First-principles data

MACE-MPA-0 (machine-learned potential) gives In2Ga2Al2SbAs5 (C2) a bulk modulus of 58 GPa.

r2SCAN predicts that a neutral Sc-on-In antisite (Sc_In) in ordered Sc0.5In0.5N (R-3m) (calculated in a cell of 28 atoms) has a mean outward shift of the defect site's first shell of neighbours of -0.046 Å and a largest shift of a host atom of 0.053 Å.

PBE gives Mn6YGe6 (P6/mmm) a net moment of 0.89 μB per atom.

PBEsol predicts that a N dopant on a C site (N_C) in Si2CGe (P-4m2) (site fraction 1/8) has a substitution energy of -0.41 eV.

r2SCAN+D3(BJ) gives In5As2Sb3 (Cm) a calculated gap between filled and empty levels of 0.000 eV.

r2SCAN+rVV10 predicts that a 2D slab of MoSTe (remark: doubtful) has an ionization potential of 6.09 eV.

PBE predicts that the (111) surface of NaTl-type LiZn (Fd-3m) (7.0 Å film) has a work function of 2.85 eV.

r2SCAN+SOC predicts that a (100) surface slab of Cu2ThGe2 (thickness ≈ 8 Å, indices referred to the ordered cell) has a work function of 4.11 eV.

EAM (force field) gives 4H-Au a volume of 17.0 Å³ per atom. As measured, Au (Fm-3m) has a volume of 16.96 Å³/atom (diffraction).

PBE gives KNaH2S2 (Pm) a lattice constant a of 4.227 Å, a lattice constant b of 4.947 Å and a lattice constant c of 6.327 Å.

MACE-MPA-0 (machine-learned potential) gives the (100) CaBGeP surface (P4/nmm) (10.0-Å-thick slab) a surface energy of 0.58 J/m².

PBE predicts that a neutral missing Y atom (V_Y) in GaAlYLaO6 (R3) (calculated in a cell of 40 atoms) has a calculated widest gap near the Fermi level of 4.388 eV and a calculated gap between filled and empty levels of 0.000 eV.